First-principles data

## Al35IrN36 (P3m1)
r2SCAN meta-GGA results
volume per atom: 10.5 Å³ per atom

## LuAsTe (Pnma)
r2SCAN meta-GGA results
volume per atom: 24.2 Å³ per atom

## MgIr2Si (P4/mmm)
r2SCAN meta-GGA results
volume per atom: 14.0 Å³ per atom

## La4Mg3Rh2 (P2/m)
r2SCAN meta-GGA results
volume per atom: 27.9 Å³ per atom

## SrMo2O4(AsO4)2 (P21/c)
r2SCAN meta-GGA results
volume per atom: 14.0 Å³ per atom

## Hf3GaC2 (P63/mmc)
GGA-PBEsol results
volume per atom: 14.7 Å³ per atom

## TiNi2 (I4/mmm)
r2SCAN meta-GGA results
volume per atom: 12.2 Å³ per atom

## Hf4N3 (R3m)
r2SCAN meta-GGA results
volume per atom: 13.2 Å³ per atom

## Zr3GaO (Cmcm)
r2SCAN meta-GGA results
volume per atom: 16.9 Å³ per atom

## Mn3FeP4 (Pm)
r2SCAN meta-GGA results
volume per atom: 12.1 Å³ per atom

## AgHg2InSe4 (Cm)
HSEsol results
volume per atom: 27.8 Å³ per atom

## KZn4As2P (R-3m)
r2SCAN+rVV10 results
volume per atom: 20.7 Å³ per atom

## BaSnO2 (P21/c)
r2SCAN+rVV10 results
volume per atom: 19.4 Å³ per atom

## KCu2NbSe4 (Ama2)
r2SCAN meta-GGA results
volume per atom: 26.2 Å³ per atom
observed: volume = 25.42 Å³/atom (diffraction)

## CaRe2O8 (P-3m1)
r2SCAN+rVV10 results
volume per atom: 15.4 Å³ per atom

## CaTmIn6 (P4/mmm)
r2SCAN meta-GGA results
volume per atom: 24.7 Å³ per atom

## Ca13Al14 (C2/m)
r2SCAN meta-GGA results
volume per atom: 25.8 Å³ per atom

## chalcopyrite CuGaSe2 (I-42d)
HSE06+D3 results
volume per atom: 21.2 Å³ per atom
observed: volume = 21.76 Å³/atom (293 K, diffraction)

## Cs2Mg2W3O12 (P213)
HSE06 hybrid DFT results
volume per atom: 17.4 Å³ per atom
observed: volume = 16.94 Å³/atom (296 K, diffraction)

## BaAg4As2 (P42/mnm)
r2SCAN meta-GGA results
volume per atom: 21.5 Å³ per atom

## ordered Mg0.2Hg0.8Te (I-4)
r2SCAN meta-GGA results
volume per atom: 35.0 Å³ per atom

## NaGa(SeO4)2 (C2/m)
r2SCAN+rVV10 results
volume per atom: 12.6 Å³ per atom

## PrAg3Te3 (R-3)
r2SCAN meta-GGA results
volume per atom: 28.9 Å³ per atom

## ZnScGaO4 (R3m)
r2SCAN+rVV10 results
volume per atom: 11.2 Å³ per atom

## Pd4AuB (C2/c)
r2SCAN meta-GGA results
volume per atom: 14.3 Å³ per atom

## MoRu (Cmmm)
r2SCAN meta-GGA results
volume per atom: 14.6 Å³ per atom

## BaBi2F8 (C2/m)
r2SCAN+rVV10 results
volume per atom: 14.9 Å³ per atom

## HfSiP (P4/nmm)
r2SCAN+rVV10 results
volume per atom: 16.6 Å³ per atom

## PtCu6 (R-3)
r2SCAN meta-GGA results
volume per atom: 12.1 Å³ per atom

## LiTa2N3 (P63/mcm)
r2SCAN meta-GGA results
volume per atom: 10.1 Å³ per atom

## Mn13Ge2 (P-1)
r2SCAN+rVV10 results
volume per atom: 14.3 Å³ per atom

## CaAs2O6 (P63/mcm)
r2SCAN meta-GGA results
volume per atom: 11.6 Å³ per atom